Calculations on Mg2LaSmCu4 (space group P-6m2) (1 + 1 superlattice) with PBEsol+SOC yield an electronic density of states near the Fermi level (within about 0.4 eV) of 1.392 states/eV per atom, a maximum local spin moment of 5.378 μ_B and a maximum absolute m$_{orb}$ over all atomic sites of 2.031 μ_B.

Calculations on orthorhombic LaSO (space group Cmce, orthorhombic) with LAK yield a calculated bandgap of 2.20 eV. In the lab, it shows a band gap of 2.56 eV (powder, diffuse reflectance).

With r2SCAN, we obtain for tetragonal MnTa$_4$P (space group P4/mcc, tetragonal) an electronic density of states near the Fermi level (within about 0.4 eV) of 0.866 states/eV per atom.

Calculations on tetragonal Cu$_2$Al$_2$Rh (space group P4/n, tetragonal) ((2+2) SL) with BEEF-vdW yield a V/N of 13.7 Å³ per atom.